Computed values

When Ta₂V (space group I4/mmm, no. 139) is calculated with MS-PBEl, the volume is 16 Å³ per atom.

When indium fluoride (space group R-3c, no. 167) (+0.75% biaxial strain in the (0001) plane) is calculated with PET-OMat-S (machine-learned potential), the volume is 16 Å³ per atom. In the lab, unstrained InF3 (R-3c) shows a volume of 15.19 Å³/atom (diffraction).

We ran PBEsol+DMFT on ZrMn₂Zn₃ (space group P4/mmm, no. 123) and found that its largest long-lived d-shell local moment in the paramagnetic state is 3.107 Bohr magnetons and its instantaneous d-shell moment (maximum over sites) is 3.324 Bohr magnetons.

When HfAgCuAl (space group F-43m, no. 216) is calculated with PET-OMat-S (machine-learned potential), the v_L (polycrystal) is 4.137 km s⁻¹, the S-wave velocity of the polycrystalline material is 1.703 km s⁻¹ and the elastic-constant Debye temperature T_D is 225.3 K.

We ran SevenNet-l3i5+D3(BJ) (machine-learned potential) on H₅NCl₂ (space group Imm2, no. 44) and found that its isotropic shear modulus μ (Hill approximation) is 4.38 GPa, its aggregate Young's modulus Y (VRH) is 12.12 GPa and its Poisson's ratio ν_H in the Hill approximation is 0.383.

When LaFeGa₃ (space group I4mm, no. 107) is calculated with GGA-PBEsol, the volume is 19 Å³ per atom.

We ran MACE-MPA-0 (machine-learned potential) on BiGaO₂S (space group P4mm, no. 99) and found that its isotropic shear modulus μ (Hill approximation) is 40.48 GPa, its aggregate Young's modulus Y (VRH) is 107.0 GPa, its C11 is 160.8 GPa, its C12 is 99.11 GPa, its C13 is 56.22 GPa and its C33 is 160.2 GPa.

We ran r²SCAN on Ti₂CoSb (space group P2₁/m, no. 11) and found that its ρ_calc is 6.765 g/cm^3, its average nearest-neighbor distance is 2.439 Å, its unit-cell parameter a is 5.395 Å, its unit-cell parameter b is 3.649 Å, its cell length c is 7.221 Å and its ∠(a, c) of the conventional cell is 107.3 deg.